Calculated properties

## orthorhombic Ca4InGe3 (Pmm2)
DFT (r2SCAN) results
remark: metallic, and in good metals electrons carry most of the heat
bulk over shear modulus: 1.36
longitudinal sound speed: 4.89 km/s
transverse sound speed: 2.98 km/s
mean sound speed: 3.29 km/s
Debye temperature: 330 K
minimum lattice thermal conductivity: 0.68 W/(m K)

## Ga (Cmcm)
DFT (r2SCAN) results
remark: metallic, and in good metals electrons carry most of the heat
bulk over shear modulus: 2.90
longitudinal sound speed: 3.77 km/s
transverse sound speed: 1.83 km/s
mean sound speed: 2.06 km/s
Debye temperature: 233 K
minimum lattice thermal conductivity: 0.60 W/(m K)
measured: Ga (Cmce): mean speed of sound 2.965 km/s (single crystal, 4.2 K); Ga (orthorhombic, Cmce): Debye temperature 317 K (approximate)